Calculated properties

PBE+U gives EuPtAl9 (space group P6_3/mmc, #194) a net magnetization of 0.7 μ_B/atom.

DFT-r2SCAN gives CoNi2RuSi4 (space group Pm) (at 6 GPa) a net magnetization of 0.1 μ_B/atom.

PBEsol+U gives HfVO4 (space group I4_1md, #109) a net magnetization of 0.2 μ_B/atom.

DFT-PBE gives FeNiB (space group Ima2) a net magnetization of 0.8 μ_B/atom.

PBE+rVV10L predicts that LiV2O4 (space group P21/m) (-4.5% uniaxial strain along [001]) has a net magnetization of 0.4 μ_B/atom.

DFT-PBE predicts that NiSnV2O8 (space group C2/m, #12) has a net magnetization of 0.2 μ_B/atom.

rev-vdW-DF2 predicts that WVSeTe3 (space group P3m1, #156) (+1.2% (0001) biaxial strain) has a net magnetization of 0.1 μ_B/atom.

DFT-PBE predicts that Ba2MnNiO6 (space group P4/mmm, #123) has a net magnetization of 0.4 μ_B/atom.

DFT-r2SCAN predicts that Cu5Co3 (space group P-6m2, #187) (with the lattice vectors of Cu5Al3) has a net magnetization of 0.7 μ_B/atom.

DFT-PBE predicts that Rb2VPAs (space group Immm) has a net magnetization of 0.4 μ_B/atom.

In experiments on Fe0.5Cu0.5Cr2S4 (alloy, F-43m), the saturation moment per atom is 0.4571 μB (4 K, SQUID magnetometry). DFT-PBE gives CuFeCr4S8 (space group F-43m) (remark: not the ground state) a net magnetization of 1.1 μ_B/atom.

DFT-r2SCAN gives RbLaV2O7 (space group P4/mmm, #123) a net magnetization of 0.0 μ_B/atom.